Relaxed structures from a DFT study of Cu on Zr's site in HfZrO4 (Cmmm)

They can include metastable forms and reference structures, such as a clean host or a free molecule. Learned potentials proposed many of the starting structures, and made any amorphous part.

A periodic cell (CuHf12O48Zr11, charge -2, net moment 1 μB), relaxed in HSE06 with forces of up to 0.17 eV/Å left:
72
Lattice="6.855 -6.8707 0 -6.855 -6.8707 0 0 0 -9.7154" pbc="T T T"
Hf -3.44 -10.257 -9.687
O -2.13 -6.877 -9.667
Hf -0.092 -6.877 -9.692
O 2.061 -6.877 -9.71
Hf -3.44 -3.498 -9.687
O -0.028 -12.411 -8.107
Zr -0.011 -10.313 -8.096
O -3.436 -9.014 -8.097
O 3.418 -8.984 -8.096
O 0.007 -8.215 -8.086
Cu -3.445 -6.877 -8.103
Zr 3.419 -6.877 -8.096
O 0.007 -5.54 -8.086
O 3.418 -4.771 -8.096
O -3.437 -4.741 -8.096
Zr -0.01 -3.442 -8.096
O -0.028 -1.344 -8.107
Hf -3.433 -10.256 -6.505
O -1.333 -10.307 -6.467
O 1.321 -10.315 -6.479
Hf -6.783 -6.877 -6.5
O -4.746 -6.877 -6.529
Hf -0.04 -6.877 -6.465
O 2.099 -6.878 -6.474
O 4.775 -6.878 -6.481
Hf -3.433 -3.498 -6.505
O -1.333 -3.448 -6.468
O 1.321 -3.44 -6.479
O -2.02 -6.877 -6.346
O 0.008 -12.416 -4.867
Zr 0.002 -10.31 -4.858
O 3.421 -8.983 -4.859
Zr -3.427 -6.877 -4.928
Zr 3.433 -6.877 -4.868
O 3.422 -4.772 -4.859
Zr 0.002 -3.444 -4.858
O 0.008 -1.339 -4.868
O -3.456 -8.993 -4.846
O 0.037 -8.22 -4.837
O 0.037 -5.535 -4.837
O -3.456 -4.761 -4.846
O -1.341 -10.311 -3.249
O 1.323 -10.313 -3.228
Hf 3.418 -10.293 -3.239
Hf -6.837 -6.878 -3.246
O -4.782 -6.878 -3.232
O -2.092 -6.877 -3.244
Hf -0.038 -6.878 -3.231
O 2.082 -6.878 -3.236
O 4.754 -6.878 -3.24
Hf 3.418 -3.462 -3.239
O -1.341 -3.443 -3.249
O 1.323 -3.441 -3.228
O -0.052 -12.406 -1.639
Zr -0.021 -10.314 -1.62
O -3.421 -8.993 -1.63
O 3.415 -8.983 -1.618
O -0.025 -8.209 -1.608
Zr -3.448 -6.877 -1.554
Zr 3.403 -6.877 -1.608
O -0.025 -5.546 -1.609
O -3.422 -4.761 -1.631
O 3.415 -4.772 -1.618
Zr -0.021 -3.441 -1.619
O -0.053 -1.349 -1.639
O -4.851 -6.877 -0.122
O -1.34 -10.311 0.001
O 1.314 -10.318 -0.008
Hf -6.834 -6.877 -0.012
O 4.737 -6.877 -0.004
O -1.34 -3.445 0.001
O 1.314 -3.437 -0.008

A periodic cell (CuHf12O48Zr11, charge -3), relaxed in HSE06 with forces of up to 0.10 eV/Å left:
72
Lattice="6.855 -6.8707 0 -6.855 -6.8707 0 0 0 -9.7154" pbc="T T T"
Hf -3.433 -10.257 -9.684
Hf -3.432 -3.494 -9.684
O -0.032 -12.409 -8.096
Zr -0.003 -10.312 -8.096
O -3.455 -9.058 -8.096
O 3.427 -8.972 -8.096
O 0.02 -8.217 -8.096
Zr 3.416 -6.877 -8.096
Cu -3.729 -6.845 -8.097
O 0.02 -5.539 -8.096
O 3.427 -4.782 -8.096
O -3.453 -4.697 -8.096
Zr -0.003 -3.445 -8.096
O -0.032 -1.347 -8.096
Hf -3.433 -10.257 -6.509
O -1.331 -10.297 -6.475
O 1.318 -10.324 -6.473
Hf -6.839 -6.879 -6.474
Hf -0.039 -6.878 -6.476
O 2.104 -6.877 -6.474
O 4.744 -6.878 -6.475
Hf -3.433 -3.495 -6.508
O -1.332 -3.459 -6.475
O 1.318 -3.432 -6.473
O -4.876 -6.879 -6.301
O -1.98 -6.878 -6.278
Zr -0.007 -10.311 -4.856
O 3.422 -8.98 -4.853
Zr -3.423 -6.879 -4.924
Zr 3.423 -6.877 -4.86
O 3.422 -4.776 -4.853
Zr -0.007 -3.445 -4.856
O -0.069 -12.403 -4.844
O -3.436 -9.004 -4.845
O 0.066 -8.226 -4.84
O 0.065 -5.531 -4.84
O -3.436 -4.75 -4.846
O -0.069 -1.353 -4.844
O -1.339 -10.286 -3.238
O 1.325 -10.341 -3.239
Hf 3.42 -10.293 -3.238
Hf -6.828 -6.878 -3.238
O -4.795 -6.877 -3.239
O -2.069 -6.878 -3.238
Hf -0.028 -6.878 -3.238
O 2.094 -6.878 -3.239
O 4.754 -6.879 -3.238
O -1.339 -3.469 -3.238
Hf 3.42 -3.464 -3.238
O 1.325 -3.415 -3.239
O -0.068 -12.403 -1.633
Zr -0.006 -10.311 -1.621
O -3.436 -9.004 -1.632
O 3.421 -8.98 -1.624
O 0.066 -8.226 -1.637
Zr -3.423 -6.878 -1.553
Zr 3.423 -6.877 -1.617
O 0.066 -5.531 -1.637
O -3.436 -4.75 -1.631
O 3.421 -4.776 -1.624
Zr -0.006 -3.446 -1.621
O -0.068 -1.354 -1.633
O -4.876 -6.879 -0.175
O -1.98 -6.878 -0.2
O -1.332 -10.296 -0.002
O 1.319 -10.324 -0.004
Hf -6.839 -6.879 -0.003
Hf -0.039 -6.878 -0.001
O 2.104 -6.877 -0.003
O 4.745 -6.878 -0.002
O -1.332 -3.459 -0.002
O 1.318 -3.433 -0.004

A periodic cell (CuHf12O48Zr11, charge +3), relaxed in DD-RSH-CAM with forces of up to 0.32 eV/Å left:
72
Lattice="6.855 -6.8707 0 -6.855 -6.8707 0 0 0 -9.7154" pbc="T T T"
O -1.277 -10.305 -9.688
Hf 6.691 -6.879 -9.709
Hf -0.036 -6.832 -9.652
O 2.088 -6.848 -9.709
O 4.703 -6.811 -9.707
O -1.288 -3.433 -9.694
O 1.478 -3.038 -9.656
O -2.205 -6.768 -9.431
O -4.618 -8.793 -9.122
O 0.075 -12.4 -8.148
Zr 0.092 -10.28 -8.085
O 3.457 -8.969 -8.077
O 0.078 -8.183 -8.082
Zr 3.372 -6.908 -8.073
O 0.038 -5.492 -8.059
O -3.556 -4.713 -8.133
O 3.398 -4.634 -8.121
O -0.092 -1.307 -8.064
Zr -0.121 -3.402 -7.988
Cu -3.192 -6.485 -7.842
O -4.544 -6.727 -6.606
Hf 0.058 -13.678 -6.507
O -1.356 -10.291 -6.512
Hf 3.384 -10.321 -6.453
O -2.057 -7.083 -6.493
O 4.798 -6.793 -6.487
O 1.362 -3.393 -6.49
O 1.324 -10.275 -6.438
Hf 0.037 -6.882 -6.444
O 2.139 -6.853 -6.443
O -1.339 -3.436 -6.429
Hf 3.44 -3.646 -6.327
O 0.064 -12.393 -4.861
O -3.442 -9.034 -4.882
Zr -3.404 -6.917 -4.881
O -3.397 -4.807 -4.867
O 0.104 -1.283 -4.887
Zr -0.045 -10.276 -4.849
O 3.438 -9.022 -4.838
O 0.008 -8.175 -4.816
Zr 3.527 -6.969 -4.837
O 0.014 -5.516 -4.848
O 3.434 -4.812 -4.798
Zr 0.074 -3.404 -4.846
O -1.333 -3.439 -3.263
Hf -3.418 -10.259 -3.229
O -1.318 -10.334 -3.223
O 1.336 -10.299 -3.243
O -4.675 -6.926 -3.173
O -2.07 -6.871 -3.21
O 2.121 -6.9 -3.244
O 4.792 -6.873 -3.223
Hf -6.791 -6.838 -3.233
Hf 0.05 -6.824 -3.213
Hf -3.453 -3.522 -3.248
O 1.331 -3.398 -3.195
O 3.42 -4.807 -1.666
Zr -0.132 -3.374 -1.702
O 0.106 -12.417 -1.561
Zr 0.067 -10.268 -1.63
O -3.255 -9.023 -1.62
O 3.463 -9.022 -1.645
O -0.068 -8.152 -1.576
Zr 3.39 -6.969 -1.646
Zr -3.27 -6.912 -1.609
O 0.007 -5.486 -1.559
O -3.432 -4.821 -1.577
O -0.111 -1.314 -1.635
Hf -3.224 -10.499 -0.151
O 1.36 -10.233 -0.02
O -4.849 -7.603 -0.024
Hf -3.419 -3.437 -0.004

A periodic cell (CuHf12O48Zr11, charge +3, net moment 2 μB), relaxed in DD-RSH-CAM with forces of up to 0.31 eV/Å left:
72
Lattice="6.855 -6.8707 0 -6.855 -6.8707 0 0 0 -9.7154" pbc="T T T"
O -1.273 -10.293 -9.693
O 1.378 -10.268 -9.707
O -4.836 -7.563 -9.708
O 2.083 -6.866 -9.707
Hf 6.685 -6.878 -9.706
Hf -0.048 -6.846 -9.673
O 4.698 -6.805 -9.71
Hf -3.4 -3.447 -9.704
O -1.274 -3.435 -9.699
O 1.502 -3.001 -9.617
O -2.194 -6.849 -9.531
O -4.601 -8.762 -9.09
O 0.072 -12.402 -8.142
Zr 0.082 -10.28 -8.075
O 3.452 -8.976 -8.072
O 0.045 -8.174 -8.072
Zr 3.381 -6.912 -8.076
O 0.045 -5.485 -8.089
O -3.389 -4.731 -8.07
O 3.404 -4.636 -8.128
O -0.121 -1.312 -8.07
Zr -0.125 -3.4 -7.985
Cu -3.214 -6.528 -7.91
O -4.628 -6.86 -6.605
O -1.36 -10.287 -6.509
O -2.069 -6.856 -6.5
Hf -6.784 -6.827 -6.501
Hf 0.053 -6.841 -6.453
O 4.781 -6.804 -6.482
O 1.362 -3.397 -6.493
O 1.334 -10.284 -6.448
Hf 3.399 -10.309 -6.429
O 2.139 -6.837 -6.449
O -1.328 -3.422 -6.408
Hf 3.436 -3.658 -6.332
O 0.054 -12.391 -4.862
Zr -0.034 -10.276 -4.85
O -3.417 -9.036 -4.897
Zr -3.487 -6.909 -4.896
O -3.442 -4.804 -4.858
O 0.076 -1.289 -4.867
O 3.453 -9.02 -4.815
O -0.014 -8.168 -4.849
Zr 3.523 -6.967 -4.836
O 0.044 -5.505 -4.84
O 3.428 -4.815 -4.793
Zr 0.087 -3.396 -4.842
O -1.327 -3.448 -3.256
Hf -3.407 -10.257 -3.233
O -1.308 -10.335 -3.219
O 1.341 -10.286 -3.241
O -4.697 -6.924 -3.188
O -2.079 -6.881 -3.241
O 2.114 -6.915 -3.243
O 4.781 -6.869 -3.215
Hf -6.809 -6.831 -3.23
Hf 0.039 -6.832 -3.228
Hf -3.451 -3.528 -3.23
O 1.341 -3.387 -3.187
O 3.414 -4.806 -1.664
Zr -0.122 -3.375 -1.702
O 0.101 -12.413 -1.558
Zr 0.08 -10.275 -1.625
O -3.272 -9.027 -1.626
O 3.466 -9.031 -1.621
O -0.04 -8.165 -1.591
Zr 3.374 -6.97 -1.641
Zr -3.262 -6.923 -1.637
O 0.005 -5.493 -1.573
O -3.435 -4.825 -1.563
O -0.108 -1.315 -1.632
Hf -3.221 -10.494 -0.154

A periodic cell (CuHf12O48Zr11, charge +1), relaxed in DD-RSH-CAM with forces of up to 0.14 eV/Å left:
72
Lattice="6.855 -6.8707 0 -6.855 -6.8707 0 0 0 -9.7154" pbc="T T T"
O -1.327 -10.33 -9.708
O 1.326 -10.297 -9.71
Hf -6.82 -6.877 -9.68
Hf -0.032 -6.877 -9.693
O 2.085 -6.877 -9.712
O 4.78 -6.878 -9.71
O 1.328 -3.46 -9.707
Hf 3.428 -3.454 -9.7
Hf -3.428 -3.442 -9.694
O -1.326 -3.424 -9.709
O -2.153 -6.879 -9.574
O -4.671 -6.878 -9.52
O -0.01 -12.415 -8.084
Zr 0.002 -10.314 -8.088
O -3.429 -9.086 -8.089
O 3.425 -8.956 -8.088
O 0.01 -8.212 -8.091
Cu -3.428 -6.875 -8.088
Zr 3.426 -6.881 -8.089
O 0.007 -5.544 -8.09
O 3.428 -4.799 -8.087
O -3.427 -4.669 -8.087
Zr -0.004 -3.443 -8.088
O -0.01 -1.341 -8.085
O -2.185 -6.88 -6.654
O -4.703 -6.879 -6.601
O -1.329 -10.328 -6.468
O 1.323 -10.296 -6.465
Hf -6.825 -6.88 -6.481
Hf -0.036 -6.879 -6.495
O 2.074 -6.878 -6.465
O 4.768 -6.879 -6.464
O 1.326 -3.46 -6.468
Hf 3.426 -3.452 -6.476
Hf -3.43 -3.44 -6.482
O -1.328 -3.424 -6.466
O 0.043 -12.425 -4.86
O -3.424 -8.978 -4.862
O -0.059 -8.199 -4.868
Zr -3.437 -6.878 -4.915
O -0.06 -5.557 -4.87
O -3.424 -4.781 -4.863
O 0.043 -1.331 -4.859
Zr -0.001 -10.313 -4.846
O 3.424 -8.983 -4.828
Zr 3.425 -6.881 -4.847
O 3.425 -4.774 -4.83
Zr -0.002 -3.443 -4.848
O -1.328 -10.319 -3.227
O 1.325 -10.309 -3.232
Hf -6.827 -6.877 -3.226
O -4.741 -6.879 -3.233
O -2.117 -6.879 -3.227
Hf -0.027 -6.878 -3.233
O 2.079 -6.878 -3.23
O 4.774 -6.878 -3.229
Hf -3.428 -3.445 -3.23
O -1.325 -3.438 -3.227
O 1.324 -3.449 -3.232
Hf 3.426 -3.442 -3.23
O 0.057 -12.428 -1.59
Zr 0 -10.314 -1.614
O -3.433 -8.978 -1.597
O 3.429 -8.983 -1.631
O -0.045 -8.201 -1.6
Zr 3.429 -6.882 -1.613
O -0.045 -5.555 -1.6
O -3.432 -4.781 -1.597
O 3.43 -4.775 -1.631
Zr -0.001 -3.442 -1.611
O 0.059 -1.328 -1.591
Zr -3.418 -6.878 -1.547

A periodic cell (CuHf12O48Zr11, charge +1, net moment 2 μB), relaxed in DD-RSH-CAM with forces of up to 0.18 eV/Å left:
72
Lattice="6.855 -6.8707 0 -6.855 -6.8707 0 0 0 -9.7154" pbc="T T T"
O -1.347 -10.296 -9.694
O 1.35 -10.34 -9.693
Hf -6.781 -6.879 -9.684
O 4.761 -6.878 -9.686
O -1.347 -3.461 -9.694
O 1.35 -3.417 -9.693
O -4.731 -6.879 -9.633
O -0.017 -12.42 -8.06
Zr 0.004 -10.307 -8.091
O 3.41 -8.996 -8.091
O -3.436 -8.94 -8.08
O 0.021 -8.214 -8.098
Cu -3.362 -6.878 -8.116
Zr 3.344 -6.878 -8.113
O 0.021 -5.544 -8.098
O -3.436 -4.816 -8.08
O 3.41 -4.76 -8.09
Zr 0.004 -3.45 -8.091
O -0.017 -1.337 -8.06
O -1.357 -10.294 -6.489
O 1.345 -10.339 -6.482
O -2.13 -6.879 -6.506
Hf -0.074 -6.878 -6.495
O 2.075 -6.878 -6.458
O 4.677 -6.879 -6.463
Hf 6.68 -6.879 -6.466
O -1.357 -3.463 -6.489
O 1.345 -3.418 -6.482
Hf 3.421 -10.202 -6.4
O -4.839 -6.879 -6.388
Hf 3.421 -3.555 -6.4
O -0.027 -12.415 -4.866
O -3.441 -8.985 -4.883
O -0.009 -8.209 -4.859
O -0.009 -5.548 -4.859
O -3.441 -4.772 -4.883
O -0.027 -1.342 -4.866
Zr -0.007 -10.308 -4.847
O 3.418 -8.986 -4.814
Zr -3.271 -6.879 -4.796
Zr 3.369 -6.878 -4.821
O 3.418 -4.772 -4.814
Zr -0.008 -3.449 -4.847
O 4.772 -6.879 -3.253
O -1.334 -10.294 -3.235
O 1.322 -10.335 -3.241
Hf -3.437 -10.242 -3.229
Hf -6.792 -6.879 -3.229
O -4.722 -6.879 -3.24
O -2.063 -6.879 -3.195
Hf 0.034 -6.879 -3.224
O 2.111 -6.879 -3.211
Hf -3.437 -3.515 -3.229
O -1.334 -3.463 -3.235
O 1.322 -3.422 -3.241
O 3.439 -8.986 -1.654
O 3.439 -4.771 -1.654
O 0.012 -12.421 -1.605
Zr -0.001 -10.316 -1.619
O -3.439 -9.006 -1.592
O 0.053 -8.225 -1.627
Zr 3.512 -6.878 -1.618
O 0.053 -5.532 -1.627
O -3.439 -4.752 -1.592
Zr -0.001 -3.441 -1.619
O 0.012 -1.336 -1.605
Zr -3.444 -6.879 -1.486
Hf 3.429 -10.212 -0.07
O -2.019 -6.879 -0.098
Hf 3.429 -3.545 -0.07
Hf -0.029 -6.878 -0.008
O 2.126 -6.878 -0.029

A periodic cell (CuHf12O48Zr11, charge -1, net moment 2 μB), relaxed in DD-RSH-CAM with forces of up to 0.17 eV/Å left:
72
Lattice="6.855 -6.8707 0 -6.855 -6.8707 0 0 0 -9.7154" pbc="T T T"
Hf -3.426 -10.238 -9.701
Hf -6.8 -6.872 -9.703
O -4.728 -6.872 -9.651
O -2.123 -6.872 -9.651
Hf -0.051 -6.872 -9.703
Hf -3.426 -3.506 -9.701
O -0.016 -12.408 -8.1
Zr 0.002 -10.307 -8.1
O 3.429 -9.014 -8.1
O -3.426 -8.916 -8.1
O 0.019 -8.206 -8.099
Cu -3.425 -6.871 -8.1
Zr 3.429 -6.872 -8.099
O 0.019 -5.538 -8.1
O -3.426 -4.829 -8.1
O 3.429 -4.73 -8.1
Zr 0.002 -3.437 -8.1
O -0.016 -1.336 -8.1
O -1.324 -10.293 -6.479
O 1.327 -10.322 -6.479
Hf -3.426 -10.238 -6.499
Hf -6.8 -6.872 -6.497
O -4.729 -6.872 -6.548
O -2.123 -6.872 -6.549
Hf -0.052 -6.872 -6.496
O 2.092 -6.872 -6.484
O 4.766 -6.872 -6.484
Hf -3.426 -3.506 -6.499
O -1.324 -3.451 -6.479
O 1.328 -3.422 -6.479
O 0.019 -12.416 -4.866
Zr 0.001 -10.308 -4.864
O 3.429 -8.989 -4.873
O -0.017 -8.199 -4.866
Zr -3.426 -6.872 -4.924
Zr 3.429 -6.872 -4.872
O -0.017 -5.545 -4.866
O 3.429 -4.755 -4.873
Zr 0.001 -3.437 -4.864
O 0.019 -1.328 -4.866
O -3.426 -8.974 -4.848
O -3.426 -4.771 -4.848
O -1.325 -10.318 -3.242
O 1.328 -10.297 -3.242
Hf 3.429 -10.287 -3.242
Hf -6.831 -6.872 -3.241
O -4.754 -6.872 -3.242
O -2.098 -6.872 -3.242
Hf -0.021 -6.872 -3.242
O 2.095 -6.872 -3.242
O 4.763 -6.872 -3.242
Hf 3.429 -3.457 -3.242
O -1.325 -3.426 -3.242
O 1.328 -3.447 -3.242
O 0.02 -12.416 -1.618
Zr 0.002 -10.307 -1.62
O -3.426 -8.973 -1.636
O 3.429 -8.989 -1.611
O -0.016 -8.199 -1.618
Zr -3.426 -6.872 -1.56
Zr 3.429 -6.872 -1.612
O -0.016 -5.545 -1.618
O -3.426 -4.771 -1.636
O 3.429 -4.755 -1.611
Zr 0.002 -3.437 -1.62
O 0.02 -1.328 -1.617
O -1.324 -10.293 -0.005
O 1.328 -10.322 -0.005
O 2.093 -6.872 0.001
O 4.766 -6.872 0.001
O -1.324 -3.451 -0.005
O 1.328 -3.422 -0.005

A periodic cell (CuHf12O48Zr11, charge -2, net moment 1 μB), relaxed in DD-RSH-CAM with forces of up to 0.12 eV/Å left:
72
Lattice="6.855 -6.8707 0 -6.855 -6.8707 0 0 0 -9.7154" pbc="T T T"
Hf -3.441 -10.269 -9.689
O -1.336 -10.308 -9.714
O -2.122 -6.877 -9.694
Hf -0.088 -6.877 -9.696
O 2.073 -6.877 -9.713
Hf -3.441 -3.486 -9.689
O -1.336 -3.447 -9.714
O -0.019 -12.413 -8.105
Zr -0.01 -10.313 -8.097
O -3.437 -9.026 -8.096
O 3.419 -8.983 -8.096
O -0.001 -8.212 -8.087
Cu -3.444 -6.877 -8.101
Zr 3.418 -6.877 -8.096
O 0 -5.543 -8.087
O 3.418 -4.772 -8.096
O -3.437 -4.728 -8.096
Zr -0.01 -3.442 -8.097
O -0.02 -1.341 -8.105
Hf -3.434 -10.268 -6.504
O -1.329 -10.304 -6.47
O 1.316 -10.318 -6.479
Hf -6.788 -6.877 -6.496
O -4.753 -6.878 -6.499
Hf -0.032 -6.877 -6.465
O 2.108 -6.877 -6.472
O 4.763 -6.877 -6.479
Hf -3.434 -3.486 -6.504
O -1.329 -3.45 -6.47
O 1.316 -3.437 -6.479
O -2.015 -6.877 -6.33
O 0.004 -12.417 -4.866
Zr 0.001 -10.311 -4.858
O -3.452 -8.998 -4.851
O 3.421 -8.985 -4.855
Zr -3.427 -6.877 -4.919
Zr 3.434 -6.877 -4.866
O -3.452 -4.757 -4.851
O 3.421 -4.77 -4.855
Zr 0.001 -3.444 -4.858
O 0.004 -1.338 -4.866
O 0.036 -8.218 -4.837
O 0.036 -5.537 -4.837
O -1.336 -10.307 -3.248
O 1.317 -10.318 -3.229
Hf 3.418 -10.294 -3.238
Hf -6.843 -6.877 -3.246
O -4.783 -6.878 -3.233
O -2.091 -6.877 -3.243
Hf -0.03 -6.877 -3.23
O 2.087 -6.877 -3.236
O 4.749 -6.877 -3.24
Hf 3.418 -3.461 -3.238
O -1.336 -3.447 -3.248
O 1.317 -3.437 -3.229
O -0.054 -12.408 -1.639
Zr -0.019 -10.315 -1.618
O -3.422 -8.998 -1.626
O 3.415 -8.985 -1.622
O -0.023 -8.209 -1.611
Zr -3.448 -6.877 -1.56
Zr 3.401 -6.877 -1.611
O -0.023 -5.546 -1.611
O -3.422 -4.757 -1.626
O 3.415 -4.77 -1.622
Zr -0.019 -3.44 -1.618
O -0.054 -1.347 -1.639
O -4.856 -6.877 -0.141
O 1.31 -10.321 -0.006
Hf -6.84 -6.877 -0.012
O 4.729 -6.877 -0.005
O 1.31 -3.434 -0.006

A periodic cell (CuHf12O48Zr11, charge -3), relaxed in DD-RSH-CAM with forces of up to 0.16 eV/Å left:
72
Lattice="6.855 -6.8707 0 -6.855 -6.8707 0 0 0 -9.7154" pbc="T T T"
Hf -3.433 -10.268 -9.683
Hf -3.432 -3.484 -9.686
O -0.026 -12.413 -8.096
Zr -0.005 -10.312 -8.096
O -3.449 -9.086 -8.096
O 3.426 -8.961 -8.096
O 0.014 -8.213 -8.096
Zr 3.416 -6.877 -8.096
Cu -3.701 -6.848 -8.097
O 0.014 -5.543 -8.096
O 3.426 -4.795 -8.096
O -3.448 -4.669 -8.096
Zr -0.004 -3.445 -8.096
O -0.026 -1.343 -8.096
Hf -3.433 -10.268 -6.509
O -1.327 -10.305 -6.475
O 1.314 -10.318 -6.474
Hf -6.84 -6.878 -6.471
Hf -0.039 -6.878 -6.474
O 2.107 -6.878 -6.472
O 4.738 -6.878 -6.472
Hf -3.433 -3.484 -6.506
O -1.327 -3.451 -6.475
O 1.313 -3.439 -6.474
O -4.88 -6.878 -6.289
O -1.978 -6.877 -6.263
Zr -0.006 -10.311 -4.857
O -3.436 -9.01 -4.851
Zr -3.426 -6.878 -4.925
Zr 3.421 -6.877 -4.859
O -3.436 -4.745 -4.851
Zr -0.006 -3.445 -4.857
O -0.07 -12.405 -4.842
O 3.421 -8.979 -4.846
O 0.065 -8.224 -4.839
O 0.065 -5.532 -4.839
O 3.421 -4.776 -4.846
O -0.069 -1.351 -4.842
O -1.334 -10.287 -3.238
O 1.321 -10.341 -3.239
Hf 3.42 -10.303 -3.238
Hf -6.827 -6.878 -3.238
O -4.788 -6.878 -3.239
O -2.079 -6.878 -3.238
Hf -0.033 -6.878 -3.238
O 2.096 -6.878 -3.239
O 4.749 -6.878 -3.238
O -1.334 -3.469 -3.238
Hf 3.42 -3.454 -3.238
O 1.321 -3.415 -3.239
O -0.069 -12.405 -1.635
Zr -0.006 -10.311 -1.62
O -3.436 -9.01 -1.626
O 3.421 -8.979 -1.631
O 0.066 -8.224 -1.638
Zr -3.426 -6.878 -1.552
Zr 3.421 -6.877 -1.618
O 0.066 -5.532 -1.638
O 3.421 -4.776 -1.631
O -3.436 -4.745 -1.626
Zr -0.006 -3.445 -1.62
O -0.069 -1.351 -1.634
O -4.88 -6.878 -0.187
O -1.978 -6.877 -0.214
O -1.326 -10.305 -0.002
O 1.314 -10.317 -0.003
Hf -6.84 -6.879 -0.005
Hf -0.039 -6.878 -0.003
O 2.107 -6.878 -0.005
O 4.738 -6.878 -0.005
O -1.327 -3.45 -0.002
O 1.313 -3.439 -0.003

A periodic cell (CuHf12O48Zr11, charge +3, net moment 2 μB), relaxed in HSE06 with forces of up to 0.33 eV/Å left:
72
Lattice="6.855 -6.8707 0 -6.855 -6.8707 0 0 0 -9.7154" pbc="T T T"
O -1.276 -10.286 -9.691
O 1.382 -10.256 -9.71
O -4.833 -7.561 -9.701
O 2.081 -6.865 -9.707
Hf 6.698 -6.865 -9.705
Hf -0.043 -6.847 -9.676
Hf -3.403 -3.446 -9.709
O -1.285 -3.444 -9.705
O 1.496 -3.011 -9.609
O -2.174 -6.861 -9.547
O -4.599 -8.766 -9.072
O 0.081 -12.393 -8.14
Zr 0.086 -10.271 -8.076
O 3.458 -8.985 -8.069
O 0.053 -8.171 -8.069
Zr 3.385 -6.91 -8.078
O 0.051 -5.482 -8.09
O -3.408 -4.747 -8.076
O 3.395 -4.65 -8.129
O -0.13 -1.308 -8.073
Zr -0.136 -3.399 -7.987
Cu -3.219 -6.572 -7.921
O -4.657 -6.878 -6.587
O -1.368 -10.278 -6.519
O -2.062 -6.893 -6.484
Hf -6.784 -6.824 -6.501
Hf 0.059 -6.836 -6.454
O 4.787 -6.792 -6.489
O 1.368 -3.38 -6.502
O 1.339 -10.283 -6.441
Hf 3.404 -10.318 -6.424
O 2.139 -6.836 -6.445
O -1.332 -3.426 -6.398
Hf 3.434 -3.657 -6.335
O 0.052 -12.383 -4.861
Zr -0.045 -10.27 -4.853
O -3.415 -9.031 -4.9
O -0.021 -8.165 -4.854
Zr -3.499 -6.911 -4.89
O -3.441 -4.811 -4.853
O 0.075 -1.285 -4.864
O 3.455 -9.023 -4.816
Zr 3.534 -6.969 -4.837
O 0.048 -5.495 -4.843
O 3.425 -4.816 -4.793
Zr 0.092 -3.39 -4.84
O 1.343 -10.28 -3.251
O 2.111 -6.917 -3.254
O -1.332 -3.448 -3.256
Hf 0.041 -13.695 -3.227
Hf -3.407 -10.253 -3.232
O -1.314 -10.34 -3.215
O -4.708 -6.928 -3.178
O -2.076 -6.877 -3.247
O 4.786 -6.86 -3.208
Hf 0.036 -6.824 -3.233
Hf -3.451 -3.533 -3.23
O 1.35 -3.38 -3.186
O 3.403 -4.813 -1.671
Zr -0.114 -3.372 -1.701
O 0.119 -12.403 -1.556
Zr 0.081 -10.268 -1.627
O -3.275 -9.026 -1.621
O 3.476 -9.034 -1.622
O -0.046 -8.163 -1.597
Zr 3.368 -6.972 -1.642
Zr -3.257 -6.925 -1.633
O 0.02 -5.487 -1.575
O -3.445 -4.829 -1.562
O -0.105 -1.31 -1.628
Hf -3.227 -10.502 -0.155
O 4.705 -6.798 0.001

A periodic cell (CuHf12O48Zr11, charge +2, net moment 3 μB), relaxed in HSE06 with forces of up to 0.24 eV/Å left:
72
Lattice="6.855 -6.8707 0 -6.855 -6.8707 0 0 0 -9.7154" pbc="T T T"
O -1.387 -10.272 -9.688
Hf 3.418 -10.31 -9.708
Hf 6.624 -6.887 -9.702
Hf -0.041 -6.846 -9.692
O 4.688 -6.837 -9.709
O -2.124 -6.77 -9.629
O -4.564 -7.414 -9.301
O -3.965 -8.389 -8.718
O 0.046 -12.412 -8.15
Zr 0.006 -10.284 -8.097
O 3.404 -8.964 -8.085
O 0.035 -8.185 -8.092
Zr 3.326 -6.897 -8.065
O 0.035 -5.527 -8.074
O -3.43 -4.726 -8.093
O 3.409 -4.672 -8.101
Zr -0.017 -3.439 -8.097
O -0.024 -1.318 -8.103
Cu -3.243 -6.574 -7.954
O -4.703 -6.813 -6.552
O -1.381 -10.285 -6.5
O 1.319 -10.301 -6.466
O -2.062 -6.87 -6.486
Hf 0.012 -6.862 -6.463
Hf -6.794 -6.84 -6.499
O 4.78 -6.818 -6.513
Hf -3.437 -3.453 -6.461
O -1.331 -3.423 -6.469
O 1.374 -3.386 -6.501
O 2.131 -6.838 -6.426
Hf 3.421 -3.661 -6.313
Zr -3.476 -6.889 -4.952
O -3.429 -9.014 -4.907
O -0.002 -8.195 -4.859
O 0.035 -5.518 -4.854
O -3.437 -4.79 -4.856
Zr -0.002 -3.41 -4.858
O 0.059 -1.296 -4.865
O 0.031 -12.406 -4.847
Zr -0.007 -10.292 -4.85
O 3.443 -9.01 -4.836
Zr 3.56 -6.969 -4.845
O 3.438 -4.82 -4.773
O -2.041 -6.881 -3.303
Hf 0.077 -6.855 -3.258
O 2.131 -6.914 -3.269
O -1.346 -10.308 -3.229
O 1.321 -10.296 -3.226
Hf -3.436 -10.225 -3.232
Hf -6.774 -6.857 -3.215
O -4.677 -6.899 -3.198
O 4.81 -6.899 -3.196
Hf -3.441 -3.497 -3.234
O -1.342 -3.432 -3.244
O 1.337 -3.405 -3.233
Zr 3.371 -6.954 -1.654
Zr -3.168 -6.876 -1.722
O 3.418 -4.796 -1.685
O 0.075 -12.421 -1.552
Zr -0.01 -10.285 -1.609
O -3.404 -8.974 -1.602
O 3.427 -9.009 -1.624
O -0.055 -8.177 -1.608
O -0.028 -5.538 -1.633
O -3.467 -4.82 -1.584
Zr -0.018 -3.432 -1.623
O 0.044 -1.312 -1.578
Hf 3.397 -3.612 -0.136
O 1.322 -10.273 -0.004
O 2.081 -6.832 -0.013
O 1.333 -3.475 -0.011
O -1.344 -3.408 -0.002
